formula, symmetry, case, expt., functional, remark, result
Mg4O7Zn3, R-3m, "biaxial ε∥ = +2.4%, (0001) plane", -, DFT (r2SCAN), -, εzz (z normal to the (0001) plane) -1.285 %
Cd2MgO6Zn3, Cm, -, -, MACE-MPA-0+D3(BJ) (machine-learned potential), -, atomic volume 13 Å^3/atom
lutetium tantalate, P21, -, -, PW91, -, formation energy per atom -3.4 eV/atom
BiLi2NbO6, R-3, at 6 gigapascals, -, DFT-PBE, -, relative change in volume ΔV/V0 -4.453 %
CoNi2WO6, R3, -, -, LAK, -, net magnetic moment μ 0.3 μB per atom
GeSi7C8, P3m1, -1.5% uniaxial strain along [0001], -, GFN1-xTB (tight binding), -, "hole effective mass mh* harmonically averaged over directions 0.888 m0; elastic strain energy 3.436 meV per atom; σ (uniaxial, tension positive) -6.457 GPa"
Co3Fe4Ni, I4/mmm, "biaxial ε∥ = -1.2%, (100) plane", -, EAM (force field), -, atomic volume 11 Å^3/atom
Sc2GeSiO7, Cm, -, -, DFT-PBE, -, "⟨dNN⟩ (Sc site, 6-fold coordination) 2.141 Å"
NaLiAs2Se4, Cm, -, -, PBEsol+D3, -, hole effective mass mh* harmonically averaged over directions 0.467 m0
K3NiSn4, Pmmn, -, -, DFT-PBE, -, lattice parameter a 7.069 Å; cell length b 13.14 Å; c-axis lattice parameter 6.122 Å
TaMo, Cmmm, -, -, optB88-vdW, -, atomic volume 17 Å^3/atom
WVS2Se2, P3m1, +1.2% biaxial strain in the (0001) plane, -, DFT (LDA), -, DOS within ~0.2 eV of EF 0.482 states/eV per atom; spin polarization near the Fermi level -20.56 %; largest local spin magnetic moment μ_spin 0.408 μB
O6SbSn2V, Pmm2, -, -, SevenNet-0 (machine-learned potential), doubtful: it relaxed to a cell whose proportions differ from the given one's by over 8%, atomic volume 17 Å^3/atom
Y3Sc5N8, Cmm2, -, -, PET-MAD-S 1.6+D3(BJ) (machine-learned potential), -, atomic volume 12 Å^3/atom
In2GaAlSbAs3, Pmm2, "+2% uniaxial strain along [010], other dimensions held", -, vdW-DF-cx, doubtful: the gap is so narrow that the bands may be crossed or inverted, calculated band-gap energy 0.1 eV
Au2Br5ClCs2, Fmm2, "biaxial ε∥ = -1.5%, (001) plane", -, PET-OMat-S (machine-learned potential), -, elastic strain energy 1.222 meV per atom; average in-plane stress (tensile positive) -0.378 GPa
triniobium tin, Pm-3m, -, -, revPBE, -, DOS within ~0.2 eV of EF 1.045 states/eV per atom
CoFe3Ni2, C2/m, -1% [001] uniaxial strain, -, DFT-PBE, -, atomic volume 11 Å^3/atom
alpha-beryllium chloride, -, -, -, rVV10, without LO-TO splitting, highest phonon wavenumber at q = 0 (without LO–TO splitting) 665 cm⁻¹
Al2Ga3Sb5, R3m, -, "Al0.4Ga0.6Sb (alloy, F-43m): band gap 1.16 eV (300 K, cast ingot, p-type 8.6e17 to 2.8e18 cm-3, optical)", DFT (r2SCAN), -, calculated Eg (direct) 0.639 eV
cadmium metavanadate, Fm-3m, -, CdV2O6 (C2/m): volume 12.01 Å³/atom (diffraction), DFT (LDA), -, atomic volume 11 Å^3/atom
CdZnS2, P3m1, -0.75% uniaxial strain along [1-100], -, PET-MAD-S 1.6 (machine-learned potential), -, "elastic strain energy 0.268 meV per atom; σ (uniaxial, tension positive) -0.476 GPa"
2H-gallium(III) phosphide, -, -, -, WC, doubtful: it includes the strain energy of another functional's geometry, total-energy difference E − E_R-3m -118.8 meV per atom
CPb9, I-4, -, -, SevenNet-l3i5 (machine-learned potential), doubtful: it relaxed to a cell whose proportions differ from the given one's by over 8%, C11 39.04 GPa; C12 42.42 GPa; C13 34.76 GPa; C33 34.82 GPa; C44 0.93 GPa